| Formula | Space group | Functional | Remark | Computed band gap [eV] | experimental value |
|---|---|---|---|---|---|
| Tl3CaCd2F9 | P-3m1 | hybrid DFT (HSE06) | - | 5.5 | - |
| CaPbTeO6 | P312 | hybrid DFT (HSE06) | - | 3.4 | - |
| BaCa6O(PO4)4 | R-3m | hybrid DFT (HSE06) | - | 6.1 | - |
| CoRhF6 | P-1 | GW (G₀W₀@HSE06) | - | 1.6 | - |
| ZrTi2InN | P4/mmm | DFT (r2SCAN) | - | 0.0 | - |
| Hf2RuAu6 | C2/m | hybrid DFT (HSE06) | - | 0.0 | - |
| double perovskite Ba2MgMoO6 | - | hybrid DFT (HSE06) | - | 3.5 | band gap = 2.7 eV (powder, diffuse reflectance) |
| C2H4CdN8O2 | P-1 | hybrid DFT (HSE06) | - | 4.8 | - |
| CsPaCl5 | C2/c | hybrid DFT (HSE06) | - | 3.3 | - |
| Nb2GaB | P63/mmc | DFT (r2SCAN) | - | 0.0 | - |
| K3TeO3F3 | R3 | hybrid DFT (HSE06) | - | 4.7 | - |
| Rb2LiAlCl6 | Fm-3m | hybrid DFT (HSE06) | - | 5.5 | - |
| NdTbH2I4 | P-6m2 | hybrid DFT (HSE06) | 4f levels left out | 3.6 | - |
| Ca3Ga2Ge2 | C2/m | DFT (r2SCAN) | - | 0.0 | - |
| RbK3Sb2O5 | Cm | hybrid DFT (HSE06) | - | 4.2 | - |
| Ni20Zn3B6 | Fm-3m | DFT (r2SCAN) | - | 0.0 | - |
| Li2SrYF8 | I-4 | hybrid DFT (HSE06) | - | 0.0 | - |
| Ba3Zr2S7 | Cmmm | hybrid DFT (HSE06) | - | 1.1 | Ba3Zr2S7 (P42/mnm): band gap = 1.28 eV (single crystal, 295 K, photoluminescence peak) |
| Cs2Te5 | Cmcm | hybrid DFT (HSE06) | - | 0.9 | - |
| Ca2CuRh3O8 | Cm | r²SCAN+U | - | 0.2 | - |
| tin monotelluride | R3m | hybrid DFT (HSE06) | - | 0.3 | SnTe (Fm-3m): band gap = 0.2 eV |
| C6H6I2N2O | P-1 | hybrid DFT (HSE06) | - | 3.0 | - |
| WMoO6 | R3m | GW (G₀W₀@r²SCAN) | - | 3.6 | - |
| GeSb4S7 | P-3m1 | hybrid DFT (HSE06) | - | 0.8 | - |